Compound; Symmetry; Case; Functional; Remark; Result; experimental value
Ta2NbMo9; Immm; -; optPBE-vdW; -; "density of states within about 0.4 eV of the Fermi level 0.539 states/eV per atom; energy of mixing from NbMo3 and TaMo3 in the Fm-3m structure -0.189 meV/atom"; -
Ba2N2F; C2/c; -; PET-MAD-S 1.6 (machine-learned potential); -; lowest optical phonon at the zone centre (negative if imaginary) 64.30 cm⁻¹; -
Mg3YZn3; P63/m; (0001) surface, 9.1 Å film; DFT-LDA; doubtful; density of states within about 0.2 eV of the Fermi level 0.700 states/eV per atom; -
Sc7BCl12; R-3; Mg substituting for Sc (next to 6 Cl), 1 in 14; r2SCAN+D3(BJ)-ATM; -; density of states within about 0.4 eV of the Fermi level 0.388 states/eV per atom; -
Ta2Ru3In; P4/mmm; V_Ta^0 defect, 24-atom supercell, referenced to the pure elements; rev-vdW-DF2; doubtful: it includes the strain energy of another functional's geometry; defect formation energy 1.89 eV; -
LaNiO3; C2/c; (010) surface plane, slab thickness = 5.4 Å; SevenNet-0 (machine-learned potential); doubtful; surface energy 0.83 J/m²; -
ScHfZr2N; P2/m; Bi_Sc defect, on 1 of 6 sublattice sites; MACE-MPA-0 (machine-learned potential); -; substitution energy -0.30 eV; -
TiSi3O8; P3; neutral Si interstitial, 36-atom cell; r2SCAN+D3(BJ); -; "computed widest gap near the Fermi level 2.692 eV; computed gap between filled and empty levels 1.407 eV"; -
MgZrRhNi; F-43m; Zr_Mg^0 defect, 32-atom supercell, referenced to the pure elements; DFT (PBEsol); -; defect formation energy -0.23 eV; -
CaPtAl; P-62m; (10-10) surface plane, slab thickness = 5.9 Å; MS1; doubtful; work function 2.76 eV; -
AgGaS2; Pmn2_1; (100) surface plane, slab thickness = 7.8 Å; HSE06 hybrid DFT; -; ionization potential 6.39 eV; -
CrGaSe3; Cc; Ti_Cr defect, on 1 of 6 sublattice sites; PET-OMat-S (machine-learned potential); doubtful: it includes the strain energy of another functional's geometry; substitution energy -1.27 eV; -
Sr2CuFeO3S; P4/nmm; -; PBEsol+DMFT; -; "largest lasting moment of a d shell in the paramagnet 4.646 μB; largest instantaneous moment of a d shell 4.679 μB"; -
alpha-PbO; P4/nmm; Ag_Pb defect, 6.25% Ag doping; HSE06+D3(BJ); -; "computed widest gap near the Fermi level 1.595 eV; computed gap between filled and empty levels 1.595 eV; net spin moment of the cell 1 μB; largest spin moment on one atom 0.431 μB"; undoped PbO (tetragonal alpha-PbO, P4/nmm): band gap = 1.9 eV (optical measurement)
TiNbSe; P4/nmm; -; HSE06+D3(BJ); -; density of states within about 0.4 eV of the Fermi level 0.452 states/eV per atom; -
TaMoReSe6; Cm; -; rVV10; -; volume 21.6 Å³ per atom; -
LaAs2; P21/c; (010) surface, 10.2 Å film; r2SCAN meta-GGA; doubtful; work function 3.34 eV; -
La2Pt3HfGe4; P-4m2; Al substituting for Pt (4-fold site), 8.33% Al; HISS; -; density of states within about 0.4 eV of the Fermi level 0.224 states/eV per atom; -
SnPb5O8; P2/m; -; HSE06 hybrid DFT; doubtful: it includes the strain energy of another functional's geometry; energy of mixing from Pb3O4 and Sn3O4 in the Pbam structure -109.6 meV/atom; -
VCoSi; Pnma; -; DFT (PBEsol); -; energy of formation -0.67 eV per atom; -
MgHg2Se3; Cm; -; DFT (PBEsol); -; volume 27.9 Å³ per atom; -
SnTe2; P-3m1; -; r2SCAN+D3(BJ); -; "lattice constant a 4.259 Å; lattice constant c 5.870 Å"; -
LaVO4; P21/c; Nb substituting for V, 1 in 4; HSE06 hybrid DFT; -; substitution energy -0.12 eV; -
HgZnTe2; Pmn21; Bi substituting for Te (next to 3 Hg and 1 Zn), 1 in 16; HSE06 hybrid DFT; doubtful: it includes the strain energy of another functional's geometry; substitution energy 1.80 eV; -
Be4B; P4/nmm; V_Be^0 defect (11-fold site), supercell of 40 atoms; HSE12s; -; density of states within about 0.4 eV of the Fermi level 0.095 states/eV per atom; -
ordered GaTe0.5S0.5; Cm; Te_S^0 defect (site 3 of 3), supercell of 36 atoms; r2SCAN+D3(BJ); -; "mean outward shift of the defect site's first shell of neighbours 0.110 Å; largest shift of a host atom 0.173 Å"; -
ZrTa5Ru6; P2/m; (001) surface, 6.8 Å film; HSE06 hybrid DFT; -; density of states within about 0.2 eV of the Fermi level 0.428 states/eV per atom; -
Hg3STe2; Imm2; (010) surface plane, slab thickness = 20.1 Å; HSEsol; -; computed smallest direct gap 0.427 eV; -
Pd3Ag; Pm-3m; (111) surface, 6.8 Å film; r2SCAN meta-GGA; doubtful; density of states within about 0.2 eV of the Fermi level 1.326 states/eV per atom; -
TiS2; I4_1/amd; Fe_Ti defect, on 1 of 8 sublattice sites; r2SCAN meta-GGA; -; "net spin moment of the cell 2.024 μB; largest spin moment on one atom 2.129 μB"; -
Mg9LaGa3; P-1; In_Mg defect (12-fold site), on 1 of 18 sublattice sites; r2SCAN meta-GGA; -; "lattice constant a 5.709 Å; lattice constant b 7.556 Å; lattice constant c 7.619 Å; mean distance from the doped site to its 12 nearest neighbours 3.137 Å; change in volume per atom 0.363 %"; -
Zn5CdS5Se; P2; -; DFT (PBEsol); -; energy of formation -0.76 eV per atom; -